Computed values

| crystal | space group | case | method | remark | result | measured |
|---|---|---|---|---|---|---|
| tetragonal PbGeSi14 | #111 | Al dopant on a Si site (AlSi) (site 5 of 5), 1/28 substitution | PBEsol | doubtful: it includes the strain energy of another functional's geometry | substitution energy 0.41 eV | - |
| MgAgN | Pnma | (010) surface, 7.1 Å film | RPBE | doubtful | E_vac − E_F 3.82 eV | - |
| phenacite-type trigermanium tetranitride(0001) surface | - | t_film = 6.2 Å | PBE | - | average nearest-neighbor distance ⟨d_NN⟩ 1.798 Å; slab thickness d between the centres of the outermost atoms 5.292 Å; shortest interatomic distance 1.745 Å | - |
| HfZr2Se6 | R-3 | sheet, 2 layers | PBE+D3(BJ) | - | E_vac − E_VBM 5.47 eV | - |
| Li2GeWO6 | R-3 | (11-20) surface, 10.1 Å film | revPBE | - | E_vac − E_VBM 6.37 eV | - |
| trigonal Cd2MgSeTe2(11-20) surface | #156 | t_film = 6.8 Å | PBEsol | - | electron affinity 3.92 eV | - |
| Ag4SeTe | Pc | (010) surface, 8.7 Å film | SCAN | - | E_vac − E_VBM 5.00 eV | - |
| Heusler TiCo2Sn | - | neutral antisite Sn on the Ti sublattice (SnTi), supercell of 32 atoms | PBEsol | - | mean outward relaxation of the nearest neighbours around the defect 0.022 Å; largest displacement of a host atom 0.054 Å | - |
| orthorhombic TaWMoP3 | #38 | C dopant on a P site (CP) (next to 4 Mo and 2 W), doped with 16.7% carbon | r2SCAN | - | density of states within about 0.4 eV of the Fermi energy 0.363 states/eV per atom | - |
| tetragonal Zr3GeO8 | #121 | - | r2SCAN | - | lattice constant a 5.019 Å; lattice parameter c 10.49 Å | a = 5.005, c = 10.452 Å (diffraction) |
| Hf2ZrS6 | C2/m | sheet, 1 layer | PBE | - | directional harmonic mean hole mass ⟨1/m_h*⟩⁻¹ 0.251 m₀ | - |
| rhombohedral PdAu | #166 | neutral Pd-site vacancy (VPd), supercell of 32 atoms | PBE | doubtful | density of states within about 0.4 eV of the Fermi energy 0.673 states/eV per atom | - |